Calculated properties

At the DFT-LDA level, TaWMoN3 in P3m1, No. 156 shows a mean density of states in a window of roughly ±0.4 eV centred on E_F of 0.463 states/eV per atom.

At the DFT-LDA level, the (11-20) NaCrSSe surface in R3m, No. 160 (7.4 Å thick film) (remark: doubtful: it includes the strain energy of another functional's geometry) shows a surface energy γ of 0.9 J/m2.

According to GGA-PBE, the (100) PbMgO2 surface in P4/nmm, No. 129 (8.0 Å thick film) has a surface energy γ of 0.7 J/m2.

According to GGA-PBE, the (0001) surface of trigonal Te in P3121 (10.0 Å film) has a mean nearest-neighbor separation of 2.809 angstrom, a film thickness measured between the outermost atomic centers of 7.161 angstrom and a minimum nearest-neighbour distance of 2.724 angstrom.

At the GGA-PBE level, zinc on the mercury site (Zn_Hg) in cinnabar-type HgTe (substitution level 1/12) shows a substitution energy E_sub of -0.4 eV.

According to GGA-PBEsol, the (11-20) ilmenite MgTiO3 surface (10.1 Å thick film) has a surface energy γ of 1.4 J/m2.

At the r²SCAN+rVV10 level, tantalum on the tungsten site (Ta_W) in NbWSe4 in P-3m1, No. 164 (substitution level 1/6) shows a lattice parameter a of 3.394 angstrom, a c of 26.05 angstrom, a mean dopant-site bond length (CN = 6) of 2.585 angstrom and a change in average atomic volume of 0.712 %.

At the DFT-LDA level, KRbZrF6 in P-3m1, No. 164 (remark: doubtful: it includes the strain energy of another functional's geometry) shows a heat of formation of -3.6 eV atom⁻¹.

According to MS2, MgCu4Sn in F-43m, No. 216 has a mean density of states in a window of roughly ±0.4 eV centred on E_F of 0.193 states/eV per atom.

At the GGA-PBEsol level, Sc3GaAl4N8 in R-3m, No. 166 shows a hole effective mass (harmonic mean over directions) of 0.424 m₀.

According to DFT-LDA, monoclinic BaBiO3 in C2/m has a cell volume per atom of 16 A^3/atom. Measurements on BaBiO3 (C2/m) find a volume of 16.51 Å³/atom (diffraction).

At the GGA-PBE level, the (110) TaRu2Al surface in P4/mmm, No. 123 (6.6 Å thick film) shows an E_vac − E_F of 4.7 eV.

According to GGA-PBE, a neutral vacancy on the oxygen sublattice (V_O) (3-fold site) in PbGeO4 in Cmmm, No. 65 (simulation box of 24 atoms) has a max. displacement of host atoms of 0.266 angstrom.

According to BLYP+D3(BJ), the (100) Li2CaSiO4 surface in I-42m, No. 121 (7.5 Å thick film) has an electron affinity of 2.9 eV.

At the DFT-LDA level, the (010) Zr2NiP surface in P21/m, No. 11 (7.3 Å thick film) shows a computed energy band gap of 0.0 eV.

According to PET-OMAD-S (machine-learned potential), a neutral Pb-on-Se antisite in Pb2SSe in R-3m (28-atom cell, from the pure elements) has a formation enthalpy of 2.5 eV.

According to MACE-MPA-0 (machine-learned potential), SrCaBr2Cl2 in R3m, No. 160 has a heat of formation of -2.4 eV atom⁻¹.

At the GGA-PBEsol level, a slab model of the (001) surface of CrB (approx. thickness 7 Å, Fe instead of the outermost Cr) shows a net spin moment of 0.4 μ_B/atom.

According to DFT-LDA, a neutral silicon antisite on the germanium site (Si_Ge) in ordered Si0.5Ge0.5 in Pmma, No. 51 (-1.2% biaxial strain in the (100) plane (cubic {110}), 32-atom supercell, Si-rich conditions) (remark: doubtful: it includes the strain energy of another functional's geometry) has a formation enthalpy of 0.1 eV.

According to GGA-PBEsol, a neutral vacancy on the aluminum sublattice (V_Al) in tetragonal gamma-LiAlO2 (simulation box of 32 atoms) has a mean radial shift ⟨Δr⟩ of the defect's first neighbours (negative if inward) of 0.173 angstrom and a max. displacement of host atoms of 0.313 angstrom.

At the GGA-PBEsol level, a neutral Ti vacancy in HfZr2TiN4 in R3m (32-atom cell) shows a mean density of states in a window of roughly ±0.4 eV centred on E_F of 0.291 states/eV per atom.

According to PBE+D3, a sheet of InTe in R3m (1 layer) (remark: doubtful) has an energy of cleavage of 0.3 J/m2.

According to r²SCAN+rVV10, a 2D sheet of PtS2 in P-3m1, No. 164 (2-layer) has an E_vac − E_VBM of 5.8 eV.

According to GGA-PBE, the (010) surface of CoNiGeSi in Pmn21 (16.0 Å film) has a surface energy γ of 2.1 J/m2.

At the GGA-PBE level, SrSn2Pb in P4/mmm shows a heat of formation of -0.4 eV atom⁻¹.

At the GGA-PBE level, the (11-20) LiCuClBr surface in P3m1, No. 156 (3.9 Å thick film) (remark: doubtful: it includes the strain energy of another functional's geometry) shows a surface energy γ of 0.1 J/m2.

According to GGA-PBEsol, Al2InGaO6 in R3, No. 146 has a polycrystalline shear modulus in the Voigt-Reuss-Hill approximation of 108.6 GPa, a Young's modulus (Voigt–Reuss–Hill average) of 277.1 GPa, a second-order elastic constant C11 of 394.5 GPa, a second-order elastic constant C12 of 162.9 GPa, a second-order elastic constant C13 of 109.1 GPa and a second-order elastic constant C33 of 322.1 GPa.

According to r2SCAN meta-GGA, scandium on the hafnium site (Sc_Hf) in ordered Hf0.5Zr0.5O2 in I-4m2, No. 119 (substitution level 1/5) (remark: doubtful: it includes the strain energy of another functional's geometry) has a substitution energy E_sub of 3.3 eV.

According to PET-OMat-S (machine-learned potential), CrB-type CaSi has a cell volume per atom of 24 A^3/atom. Measurements on it find a volume of 24.22 Å³/atom (diffraction).

At the DFT-LDA level, the (100) surface of SnGe in Pmna (4.3 Å film, hydrogen-capped) (remark: doubtful: it includes the strain energy of another functional's geometry) shows a surface energy referenced to the bulk and molecular H2 of 0.329 J/m2.

At the GGA-PBEsol level, a neutral native aluminum interstitial (Al_i) in GaAlS3 in C2/m, No. 12 (simulation box of 30 atoms) shows a computed largest energy gap near the Fermi level of 0.826 eV and a computed HOMO-LUMO gap of 0.000 eV.

According to HSE06@PBE, mercury on the sodium site (Hg_Na) in NaLiNb2O6 in R3, No. 146 (substitution level 1/4) has a computed largest energy gap near the Fermi level of 3.380 eV, a computed HOMO-LUMO gap of 1.009 eV, a net spin magnetisation per cell of 0.999 μ_B and a largest single-site spin moment (m_max) of 0.355 μ_B.